Computed values

Sc5Ru3 in P63/mcm, No. 193 was studied in GGA-PBEsol, where its density equals 6.00 g/cm³, its energy above competing phases equals 72 meV/atom and its states at Fermi level equals 0.72 per eV per atom.
The (133) surface of orthorhombic dimanganese boride in Fddd, No. 70 was studied in r²SCAN, where its work function equals 4.35 eV.
Within r²SCAN, Sr2ZrTiO6 in Fm-3m, No. 225 is found to have a magnetic moment of 0.00 μB per atom.
The (10-11) surface of Ti3Si in P63/mmc was studied in r²SCAN, where its surface energy equals 2.18 J/m².
Within r²SCAN, the (001) surface of Ag3Sb in Pmmn, No. 59 is found to have a work function of 4.50 eV.
Within HSE, Ba3Nb4O12 in Im-3m is found to have a computed band gap of 0.00 eV.
The (010) surface of V8MoTc2 in C2/m, No. 12 was studied in r²SCAN, where its work function equals 4.72 eV.
K2Cd3SnAs4 in Cm, No. 8 was studied in r2SCAN+rVV10, where its bulk modulus equals 35 GPa.
In the lab, BaSnO3 (cubic, Pm-3m) shows a bulk modulus of 145.87 GPa (ceramic, 298 K, about 95% dense, derived from measured E and G). Within r²SCAN, BaSnO3 in R-3 is found to have a bulk modulus of 104 GPa.
Within r2SCAN+rVV10, Tl2HgSnTe4 in I-42m is found to have a magnetic moment of 0.00 μB per atom.
Within r²SCAN, Ga2SnO4 in Ama2 is found to have a volume of 14.9 Å³ per atom.
When CsLuCdTe3 (Cmcm) is measured, the volume is 36.40 Å³/atom (293 K, diffraction). Within r²SCAN, CsLuCdTe3 in Cmcm, No. 63 is found to have a volume of 37.5 Å³ per atom.
Within r²SCAN, the (10-1) surface of HfZr5N6 in C2/m is found to have a surface energy of 1.59 J/m².
Within r²SCAN, VCr2C2 in Cmcm is found to have a largest atomic moment of 1.83 μB, a magnetisation of 0.00 T, a size of the spin polarisation at Fermi level of 0.00 % and a lead of parallel spins over the best other order of -116.9 meV per magnetic atom.
Within r2SCAN+DMFT at 600 K with a fixed double counting, paramagnetic, Ta6Fe7 in R-3m, No. 166 is found to have a paramagnet's gap by DMFT of 0.0 eV, a largest instantaneous local moment along one axis by DMFT of 1.91 μB and a lasting local moment by DMFT of 0.72 μB.
Y5Ni2Bi in I4/mcm, No. 140 (element: Ni, hole: whole) was studied in r2SCAN, with a whole hole, where its first inflection of the Ni K edge with a whole hole equals 8340.3 eV, its first peak of the Ni K edge with a whole hole equals 8341.3 eV, its cross-section at the first peak of the Ni K edge with a whole hole equals 0.015 Mb and its tallest peak of the Ni K edge with a whole hole equals 8354.0 eV.
Within r²SCAN, the (2-1-12) surface of BaRu2O6 in P-31m, No. 162 is found to have a surface energy of 0.80 J/m².
The (10-10) surface of C14 Laves phase ScTc2 was studied in r²SCAN, where its surface energy equals 2.26 J/m².
The (10-10) surface of Pr5Sn3 in P63/mcm was studied in r²SCAN, where its surface energy equals 0.93 J/m².
Within r²SCAN, the (10-2) surface of YSb3Te6 in P21/m, No. 11 is found to have a surface energy of 0.13 J/m².
Within HSE, MgAgAs-type TiPtGe is found to have a computed least direct gap of 2.57 eV, a density of 10.06 g/cm³ and an energy above competing phases of -236 meV/atom.
Within r²SCAN, K3LiPb4 in Cmcm is found to have a formation energy of -0.37 eV per atom.
Measurements on Sr2CuGaO3S (P4/nmm) find a band gap of 2.43 eV (powder, diffuse reflectance). Within HSE, Sr2CuGaO3S in P4/nmm, No. 129 is found to have a computed band gap of 2.06 eV.
Within r²SCAN, Ti5In4Al in P4/mmm is found to have a bulk modulus of 101 GPa.
Within r²SCAN, the (100) surface of Rb4As2S5 in Cc, No. 9 (terminated at a different atomic plane) is found to have a surface energy of 0.25 J/m².
In the lab, SrSe (Fm-3m) shows a bulk modulus of 46.7 GPa (298 K, isothermal). B1 strontium selenide was studied in r²SCAN, where its bulk modulus equals 45 GPa.
HfV2O6 in P42/mnm, No. 136 (start: HSE06) was studied in spin-polarised G0W0 from HSE06, where its margin from the conduction edge up to the lowest empty d level by G0W0 from HSE06 equals 0.00 eV.
TiBe in Pm-3m was studied in r²SCAN, where its bulk modulus equals 130 GPa.
The (110) surface of CaF2-type uranium dinitride was studied in r²SCAN, where its surface energy equals 1.51 J/m².
Within HSE, Ca3Tc2O7 in Cmc21, No. 36 is found to have a computed least direct gap of 2.80 eV, a density of 4.83 g/cm³ and an energy above competing phases of 3 meV/atom.
Mn3CuAl4 in Pmmm was studied in r²SCAN, where its density equals 5.17 g/cm³, its energy above competing phases equals 17 meV/atom, its cohesive energy equals 3.78 eV/atom and its states at Fermi level equals 0.34 per eV per atom.
Within r2SCAN+rVV10, 1T-zirconium diselenide is found to have a magnetic moment of 0.00 μB per atom.